Task: estimate the DFT (LDA) result for HfNi<sub>2</sub>Zn (space group #123).
Answer: θ<sub>D</sub>^el 320.2 K

Q: What does DFT (r2SCAN) give for Sn<sub>5</sub>C<sub>4</sub>O (space group #71)?
A: The θ<sub>D</sub>^el is 473.5 K.

Q: What does DFT (PBEsol) give for NbPt<sub>2</sub> (space group #227)?
A: The θ<sub>D</sub>^el is 368.5 K.

Task: estimate the DFT (PBEsol) result for Ta<sub>2</sub>Co<sub>3</sub>NiSi<sub>4</sub> (space group #21) (lattice parameters set to Hf<sub>2</sub>Co<sub>3</sub>NiSi<sub>4</sub> values).
Answer: θ<sub>D</sub>^el 429.9 K

Q: What does DFT (r2SCAN) give for YScCO (space group #166)?
A: The θ<sub>D</sub>^el is 549.9 K.

Task: estimate the DFT (PBEsol) result for YNiAlGa (space group #36).
Answer: θ<sub>D</sub>^el 396.7 K

Task: estimate the PBEsol+D3 result for mercury indium sulfide (space group #82).
Answer: θ<sub>D</sub>^el 203.7 K

Q: What does DFT (PBEsol) give for wolframite-type gallium tantalate?
A: The θ<sub>D</sub>^el is 499.7 K.

Task: estimate the DFT (PBEsol) result for ZrRu3Ge2Si2 (space group Pm).
Answer: θ<sub>D</sub>^el 261.9 K

Task: estimate the DFT (PBEsol) result for MnAlB (space group #65).
Answer: θ<sub>D</sub>^el 562.8 K

Task: estimate the PET-OMat-S (machine-learned potential) result for In<sub>7</sub>GaAs<sub>4</sub>Sb<sub>4</sub> (space group #6).
Answer: θ<sub>D</sub>^el 207.0 K

Q: What does DFT (PBEsol) give for BaCuPSe<sub>4</sub> (space group #82)?
A: The θ<sub>D</sub>^el is 166.5 K.

Q: What does BLYP give for L10 VIr (space group #123)?
A: The θ<sub>D</sub>^el is 364.1 K.

Task: estimate the DFT (r2SCAN) result for Zr<sub>2</sub>OsSi<sub>2</sub> (space group #12).
Answer: θ<sub>D</sub>^el 451.9 K

Task: estimate the DFT (PBEsol) result for Mg<sub>2</sub>SnSiN<sub>4</sub> (space group #82).
Answer: θ<sub>D</sub>^el 610.2 K

Task: estimate the DFT (PBEsol) result for Cd3BeSeTe3 (space group P3m1).
Answer: θ<sub>D</sub>^el 183.1 K

Task: estimate the PET-OMat-S (machine-learned potential) result for Sn<sub>3</sub>Ge<sub>7</sub>Si<sub>2</sub> (space group #8).
Answer: θ<sub>D</sub>^el 293.1 K

Q: What does DFT (PBEsol) give for RuPtAl<sub>2</sub> (space group #123)?
A: The θ<sub>D</sub>^el is 466.7 K.

Q: What does PET-OMat-S (machine-learned potential) give for NbIr<sub>2</sub>Co (space group #123)?
A: The θ<sub>D</sub>^el is 438.8 K.

Task: estimate the PET-OMat-S (machine-learned potential) result for SnGe<sub>11</sub> (space group #21).
Answer: θ<sub>D</sub>^el 305.7 K

Task: estimate the PET-MAD-S 1.6 (machine-learned potential) result for SrRh<sub>2</sub>SiGe (space group #129).
Answer: θ<sub>D</sub>^el 312.4 K

Task: estimate the DFT (PBEsol) result for FeIr<sub>2</sub>Al<sub>4</sub> (space group #139) (lattice parameters set to FeCo<sub>2</sub>Al<sub>4</sub> values).
Answer: θ<sub>D</sub>^el 545.1 K

Task: estimate the DFT (r2SCAN) result for Hg<sub>2</sub>Zn<sub>5</sub>S<sub>7</sub> (space group #160).
Answer: θ<sub>D</sub>^el 269.0 K

Task: estimate the PET-OMat-S (machine-learned potential) result for La<sub>3</sub>Cu (space group #123).
Answer: θ<sub>D</sub>^el 172.3 K

Q: What does DFT (r2SCAN) give for YMgAsO (space group P4/nmm)?
A: The θ<sub>D</sub>^el is 335.5 K.

Task: estimate the DFT (LDA) result for Sc<sub>2</sub>SbS (space group #166).
Answer: θ<sub>D</sub>^el 402.3 K

Q: What does HISS give for Cs<sub>4</sub>IrS<sub>4</sub> (space group #12) (remark: not the ground state)?
A: The θ<sub>D</sub>^el is 135.6 K.

Task: estimate the MACE-MPA-0 (machine-learned potential) result for MgFeO<sub>2</sub> (space group #123).
Answer: θ<sub>D</sub>^el 505.4 K

Q: What does DFT (r2SCAN) give for Ca<sub>4</sub>AgPd<sub>3</sub>Zn<sub>2</sub> (space group #5)?
A: The θ<sub>D</sub>^el is 259.6 K.

Q: What does DFT (r2SCAN) give for Ir<sub>2</sub>Tl<sub>5</sub> (space group #15)?
A: The θ<sub>D</sub>^el is 139.7 K.

Q: What does DFT (r2SCAN) give for Hf<sub>3</sub>AlN (space group #63)?
A: The θ<sub>D</sub>^el is 395.2 K.

When CaAgAs (P-62m) is measured, the Debye temperature is 278 K (single crystal, calorimetric, low-temperature Cp/T fit with T^3 and T^5 terms).
Task: estimate the DFT (PBEsol) result for CaAgAs (space group P-62m).
Answer: θ<sub>D</sub>^el 320.6 K